Simulation summary

When HfZrNbN3 (Imm2) is calculated with PET-OMat-S (machine-learned potential), the volume is 12 Å³/atom. We ran PET-OMat-S (machine-learned potential) on Cd2Zn3S5 (R3m) and found that its volume is 22 Å³/atom. We ran GGA-PBE on CoPd (P4/mmm) and found that its volume is 13 Å³/atom. We ran GGA-PBEsol on Ga3AlP2As2 (R3m) and found that its volume is 21 Å³/atom. Experiment gives ZrO2 (P42/nmc) a volume of 11.16 Å³/atom (diffraction). We ran PET-OMAD-S (machine-learned potential) on ZrO2 (P42/nmc) and found that its volume is 11 Å³/atom. Measurements on Fe (Im-3m) find a volume of 11.78 Å³/atom (298 K, diffraction). We ran LDA on hcp Fe (P63/mmc) and found that its volume is 10 Å³/atom. We ran GGA-PBEsol on CsCdIBr2 (P4/mmm) and found that its volume is 36 Å³/atom. We ran GGA-PBE on half-Heusler LiZnAs and found that its volume is 18 Å³/atom.